Calculated properties

Sc2S2Te (Immm), +4.5% biaxial strain in the (100) plane, other dimensions held by M08-HX -> computed minimum direct band gap 4.689 eV
rhombohedral LiSnF₃ (R3m), cell parameters taken from LiGeF₃ by hybrid DFT (HSE06) -> computed minimum direct band gap 5.148 eV
trigonal YAlWS₆ (P312) by HISS+SOC -> computed minimum direct band gap 0.747 eV
tetragonal CuAl₃As₂Te₂ (P4̄m2), cell parameters taken from CuGa₃As₂Te₂ by DFT (r2SCAN) -> computed minimum direct band gap 1.079 eV
tetragonal InAsS₄ (I4̄) by TASK -> computed minimum direct band gap 3.112 eV
orthorhombic tungsten trioxide (Pbcn), pressurized to 12 GPa by vdW-DF-cx -> computed minimum direct band gap 1.767 eV; vs experiment: WO3 (P21/c) at ambient pressure: smallest direct gap 3.5 eV (direct optical gap, photoelectrochemical)
Al4NP2As (Pmm2), -1% uniaxial strain along [001] by WC -> computed minimum direct band gap 0.851 eV
cubic calcium fluoride (CaF₂) (Fm3̄m), applied [001]–[110] shear of +3.38% by HSEsol -> computed minimum direct band gap 9.554 eV; vs experiment: unstrained CaF2 (Fm-3m): smallest direct gap 12.1 eV (far-UV reflectance)
rhombohedral Ga₃Al₄As₇ (R3m) by DFT (LDA) -> computed minimum direct band gap 0.839 eV
trigonal ordered Hg₀.₅Zn₀.₅S (P3m1) by hybrid DFT (HSE06) -> computed minimum direct band gap 1.252 eV
tetragonal LaYCu₂O₂Te₂ (P4mm) by hybrid DFT (HSE06) -> computed minimum direct band gap 2.422 eV, harmonic mean of the directional hole effective masses 0.416 m_0, Hill-averaged shear modulus GH 30.27 GPa, E_VRH 79.92 GPa, elastic constant C11 153.7 GPa, elastic constant C12 42.62 GPa
Li2GeSSe2 (Cmc21) by PBE0-1/3 -> computed minimum direct band gap 4.293 eV